DFT results

At the r²SCAN+rVV10 level, the (120) facet of AgHg2GaS4 in Pmn2_1, No. 31 shows an ionisation energy of 6.00 eV.
According to r²SCAN, the (010) facet of KCu2NbS4 in Ama2, No. 40 has an ionisation energy of 4.76 eV.
At the r²SCAN level, the (0001) facet of antimony(III) selenide in P-31m, No. 162 shows an ionisation energy of 4.97 eV. Experiment gives Sb2Se3 (orthorhombic, Pbnm setting, Pnma) an ionisation energy of 5.13 eV ((100) face, XPS valence band edge and secondary electron cut-off).
According to r²SCAN, the (001) surface of Sr3GaP3 in Cmce has an ionisation energy of 3.42 eV.
According to r²SCAN+rVV10, the (10-14) facet of Y2CS in R-3m, No. 166 has an ionisation energy of 3.71 eV.
At the r²SCAN+rVV10 level, the (210) facet of Cd4BeS5 in I-4, No. 82 shows an ionisation energy of 6.35 eV.
According to r²SCAN, the (100) facet of NaGeSbO5 in C2/c, No. 15 has an ionisation energy of 6.85 eV.
At the r²SCAN+rVV10 level, the (100) surface of Ag2CdSiTe2Se2 in C2 shows an ionisation energy of 5.00 eV.
At the r²SCAN level, the (0001) surface of CaBi2O6 in P-31m shows an ionisation energy of 6.31 eV.
At the r²SCAN+rVV10 level, the (001) facet of Ag2HgSiTe4 in I-42m, No. 121 shows an ionisation energy of 4.92 eV.
According to r²SCAN, the (110) facet of In2SnO5 in Cmcm, No. 63 has an ionisation energy of 6.74 eV.
At the r²SCAN level, the (110) facet of PbGa2O5 in Cmcm, No. 63 shows an ionisation energy of 6.85 eV.
According to r²SCAN, the (10-10) surface of 2H-YCuO2 in P63/mmc has an ionisation energy of 4.85 eV.
At the r²SCAN+U+rVV10 level, the (10-12) facet of CoAs2O6 in P-31m, No. 162 shows an ionisation energy of 7.42 eV.
At the r²SCAN level, the (11-20) surface of Cs4BaI6 in R-3c shows an ionisation energy of 5.72 eV.
According to r²SCAN, the (101) facet of BaZnS2 in Pnma, No. 62 has an ionisation energy of 4.69 eV.